* P1 Pb1 S3, two-dimensional crystal, fixed SnPS3 cell: HSE06@PBE electron affinity 3.7 eV
* Ag1 Li1 O6 Ta2 [Cmmm]: PBEsol mean electron mass 0.40 m_e
* N4 Nb2 Ta1 V1 [R3m]: PBE volume 10 Å³/atom
* C1 Ge1 Si2 [R3m]: r2SCAN energy of formation 0.3 eV/atom
* Cu2 O3 Sr1 [Cmmm]: PBE lattice constant a 3.981 Å, lattice constant b 11.58 Å, density 5.328 g/cm³, mean distance to the nearest neighbour 2.033 Å, shortest distance from Cu to its first shell of neighbours 1.908 Å, longest distance from Cu to its first shell of neighbours 1.991 Å; vs expt.: a = 3.93 Å (290 K, powder X-ray diffraction, on the paper's own axes)
* beta-Si3N4, +2.25% equibiaxial strain in (11-20), other strain components zero: SCAN calculated smallest direct gap 4.851 eV; vs expt.: unstrained Si3N4 (c (cubic), Fd-3m): band gap 4.8 eV
* B2 CoAl [Pm-3m]: r2SCAN density of states within about 0.2 eV of the Fermi level 0.346 states/eV per atom, mean Fermi velocity 2.981 10⁵ m/s, shear modulus (Hill average) 134.4 GPa, Young's modulus (Hill average) 329.5 GPa, elastic constant C11 333.9 GPa, elastic constant C12 132.9 GPa; vs expt.: Young's modulus 294 GPa (B2)
* Ge1 Si1 [I-4m2], fixed SiSn cell: LDA density of states within about 0.2 eV of the Fermi level 0.466 states/eV per atom
* Ag1 Al1 S2 [I-42d], fixed AgAlSe2 cell: HSE06@PBE calculated band gap 2.5 eV; vs expt.: Ag1 Al1 S2 (I-42d): band gap 3.19 eV (the energy of the direct band-edge exciton, at 300 K, by thermoreflectance spectroscopy, on a single crystal)
* Bi2 Ge1 Te4, two-dimensional crystal: PBE calculated band gap 1.0 eV
* Al2 Ga1 In1 O6 [Cm], uniaxial strain ε = -1% along [100]: SevenNet-0 (machine-learned potential) energy relative to the unstrained cell 0.291 meV/atom, uniaxial stress, positive in tension -0.836 GPa
* La2 O6 S1 [C2/c]: PBE volume 14 Å³/atom
* MgLiSn [F-43m], +3% uniaxial strain along [111], other dimensions held: PBEsol mean distance to the nearest neighbour 2.766 Å, shortest distance from Li to its first shell of neighbours 2.766 Å, longest distance from Li to its first shell of neighbours 2.801 Å
* Zr2HfO6 [P-3m1], at 5 GPa: WC calculated band gap 3.4 eV
* β-GaN, at 1.5 GPa: rVV10 volume 12 Å³/atom; vs expt.: GaN (P63mc) at ambient pressure: volume 11.52 Å³/atom (diffraction)
* C1 Cr1 Hf2 N2 [I4/mmm]: PBEsol (remark: not the ground state) energy of formation -1.2 eV/atom
* Au1 Sb1 Se2 [R3m]: MACE-MPA-0 (machine-learned potential) lowest optical phonon at the zone centre (negative if imaginary) 50.01 cm⁻¹
* BiTe [P63/mmc], started as NiAs type: PET-OMat-S (machine-learned potential) (remark: doubtful: it includes the strain energy of another functional's geometry) energy relative to the P-3m1 structure 164.7 meV/atom
* Co6 Nb1 Ta1 [P4/mmm], ε_biax = +1.6% in the (001) plane: PBEsol density of states within about 0.2 eV of the Fermi level 1.043 states/eV per atom, mean in-plane stress, positive in tension 6.293 GPa
* As1 In1 [P63/mmc]: PET-MAD-S 1.6 (machine-learned potential) volume 23 Å³/atom; vs expt.: As1 In1 (F-43m): volume 27.79 Å³/atom (diffraction)
* Co3PtGeSi3 [R3], -2.4% biaxial strain in the (0001) plane: PBE density of states within about 0.2 eV of the Fermi level 0.443 states/eV per atom, mean in-plane stress, positive in tension -7.792 GPa
* Ge3 Ir2 Ni2 Si1 [Pm], at 4 GPa: PBEsol longest distance from Ge to its first shell of neighbours 2.798 Å, change in volume -2.091 %
* Al2 As2 Ga1 P1 [I-4m2]: r2SCAN lowest optical phonon at the zone centre (negative if imaginary) 93.86 cm⁻¹
* H1 I1 Se2 Y2 [Pmm2], +3% equibiaxial strain in (010), other strain components zero: PBE calculated band gap 0.2 eV
* Al2 Ga1 P3 [I-4m2]: PET-MAD-S 1.6 (machine-learned potential) bulk modulus 80 GPa
* Ge2 Sn1 [C2/m]: PBEsol density of states within about 0.2 eV of the Fermi level 0.049 states/eV per atom
* Hf1 Te8 V1 Zr2 [P3m1]: LDA energy of formation -0.7 eV/atom
* Ag3 Ni1 [P4/mmm], uniaxial strain ε = -1% along [110]: EAM (force field) (remark: without LO-TO splitting) top optical phonon 207 cm-1
* Br1 Cs2 I5 Si1 [I4mm]: PBE energy of formation -1.2 eV/atom
* Al4 As7 In4 Sb1 [Pm], ε_biax = +1% in the (001) plane: HSE06@PBE calculated band gap 0.9 eV
* Ge5 Si9 [R3m], ε_biax = +0.5% in the (10-10) plane: PBEsol lattice constant c 67.09 Å, density 3.466 g/cm³, mean distance to the nearest neighbour 2.378 Å, shortest distance from Ge to its first shell of neighbours 2.392 Å, longest distance from Ge to its first shell of neighbours 2.458 Å, strain normal to the (10-10) plane -0.249 %
* C6 Ge1 Si5 [Cm], fixed PbSi5C6 cell: GFN1-xTB (tight binding) mean electron mass 0.44 m_e